First-principles data

r2SCAN, from the optical spectrum gives ordered NiGe0.5Si0.5 (space group No. 11) an intraband plasma energy ħω_p of 5.30 eV.
optB86b-vdW predicts that Si2Se (space group No. 63) has a ρ_calc of 3.27 g/cc and an E_compound − E_competing phases of 45 meV per atom.
Boltzmann equation in r2SCAN, with Sr's mass set to 24.3 predicts that SrZrTeO6 (space group No. 149) (temperature: 300, grain: 20, mass of: Sr, mass: 24.3) has a mean phonon thermal conductivity κ_ph for 20 nm grains at 300 K from the Boltzmann transport equation with r2SCAN force constants and an altered mass for one atomic species of 2.61 W/(m·K).
r²SCAN predicts that PbOsO3 (space group Fd-3m) has a magnetic moment of 0.00 μ_B/atom.
Experimentally, YAu2In (Fm-3m) has a volume of 20.58 Å³/atom (diffraction). r²SCAN gives Heusler YAu2In (space group No. 225) an atomic volume of 21.0 Å³ per atom.
r²SCAN predicts that the (01-12) face of ordered ScSe0.8S0.2 (space group No. 166) has a vacuum work function of 3.24 eV.
Experiment gives Ca3AlSb3 (Pnma) a shear modulus of 24.6 GPa (polycrystal, 300 K, ultrasonic sound velocities). r2SCAN+rVV10 predicts that Ca3AlSb3 (space group No. 62) has an elastic shear modulus of 28 GPa and a Young's modulus of 68 GPa.
r2SCANh gives Y2ZnO4 (space group No. 12) a theoretical direct band gap of 4.39 eV, a theoretical fundamental gap including spin–orbit effects of 4.39 eV, a ρ_calc of 5.20 g/cc and an E_compound − E_competing phases of 66 meV per atom.